Simulation summary

| Crystal | Space group | System | Method | Remark | Result | experiment |
|---|---|---|---|---|---|---|
| SnSi<sub>6</sub>Ge<sub>7</sub> | C2, #5 | - | GFN1-xTB (tight binding) | - | computed max. energy gap near E<sub>F</sub> 0.404 eV; computed electronic gap between occupied and empty levels 0.404 eV | - |
| In3Al3PAs5 | Pmm2 | neutral As-on-In antisite (site 2 of 3), 24-atom cell | hybrid DFT (HSE06) | - | computed max. energy gap near E<sub>F</sub> 0.716 eV; computed electronic gap between occupied and empty levels 0.716 eV | - |
| MgCr2O4 | I41/amd | neutral Cr vacancy, 28-atom cell | DFT (PBE) | doubtful | computed max. energy gap near E<sub>F</sub> 0.899 eV | MgCr2O4 (Fd-3m): band gap = 3.47 eV (nanostructure, UV-vis absorbance) |
| Cs<sub>2</sub>HgO<sub>2</sub> | I4/mmm, #139 | neutral Cs vacancy defect, biaxially strained by -2% in the (001) plane, cell of 25 atoms | PBEsol+D3 | - | computed max. energy gap near E<sub>F</sub> 2.224 eV; computed electronic gap between occupied and empty levels 0.000 eV | - |